DFT results

Ru (Fm-3m); DFT-PBEsol; average volume per atom: 13.4 A^3/atom [measured: Ru (P63/mmc): volume 13.57 Å³/atom (diffraction)]
CoCu₂ (P3̄m1, no. 164), (0001) slab, 6.3 Å film; DFT-PBEsol; work function Φ: 4.99 eV
ordered GeS₀.₅Te₀.₅ (Cm, no. 8), (010) slab, 6.0 Å film; DFT (LDA); conduction band minimum below the vacuum level: 4.36 eV
α-germanium, (111) slab, 9.8 Å film, hydrogen-capped; DFT-PBEsol; conduction band minimum below the vacuum level: 4.02 eV
Ba2Ag2PBi (P-6m2), (11-20) surface, 4.7 Å film; DFT-PBEsol; ionization potential: 3.42 eV
luzonite-type In₀.₂₅Ga₀.₇₅P, Si substituting for P, 12.5% Si; DFT-PBE; a: 5.636 Å; average nearest-neighbor distance at the 4-coordinate dopant site: 2.446 Å; relative change in volume per atom: 0.993 %
TaC (tantalum carbide) (P6₃mc, no. 186), (101̄0) slab, 14.7 Å film; DFT-PBE; work function Φ: 4.73 eV [measured: TaC (Fm-3m): work function 3.7 eV (vacuum work function)]
alpha-PbO (P4/nmm), neutral O vacancy, 32-atom cell, O-rich; rev-vdW-DF2; formation energy: 3.66 eV
iridarsenite (iridium diarsenide); DFT (r2SCAN); a: 6.093 Å; length of lattice vector b: 6.099 Å; lattice constant c: 6.193 Å; D_calc: 10.71 g/cc; average nearest-neighbor distance ⟨d_NN⟩: 2.444 Å; conventional-cell β: 112.9 degrees [measured: a = 6.055, b = 6.072, c = 6.159 Å (powder, on the paper's own axes), density 10.9 g/cm³ (iridarsenite, calculated from X-ray cell)]
ordered InSe₀.₅S₀.₅, Sb substituting for Se in a sheet, under -1.2% of biaxial strain in its plane, 11.1% Sb; DFT-PBEsol (remark: doubtful); total magnetic moment per cell: 0.992 Bohr magnetons; largest on-site spin moment: 0.204 Bohr magnetons
CrNiTe₂ (P3̄m1, no. 164), (112̄0) slab, 8.0 Å film; DFT (r2SCAN) (remark: doubtful); magnetic moment: 0.90 μB per atom
ordered Hf₀.₇₅Zr₀.₂₅N (P4/mmm, no. 123), neutral N vacancy defect (next to 5 Hf and 1 Zr), 32-atom cell, from the pure elements; PET-OMat-S (machine-learned potential); formation energy: 3.37 eV